Simulation summary

r2SCAN meta-GGA run on ZrWSi (Pnma, orthorhombic) finished: computed electronic band gap = 0.00 eV
mBEEF run on ThZrTiO₆ (Cm, monoclinic) (remark: doubtful: it includes the strain energy of another functional's geometry) finished: ΔEf = -3.73 eV per atom
DFT (PBEsol) run on Ba₃Al₂Ge₄ (C2/m, monoclinic) finished: VRH shear modulus G = 32.93 GPa, Hill-averaged Young's modulus = 80.13 GPa, Poisson's ratio from the Hill-averaged bulk and shear moduli = 0.216, longitudinal sound velocity vl (polycrystalline) = 4.147 km/s, polycrystalline shear wave velocity = 2.494 km/s, θD from elastic constants = 276.0 K
PET-OMat-S+D3(BJ) (machine-learned potential) run on chalcopyrite MgSiP₂ finished: volume = 20.4 Å^3/atom [measured: volume 20.65 Å³/atom (diffraction)]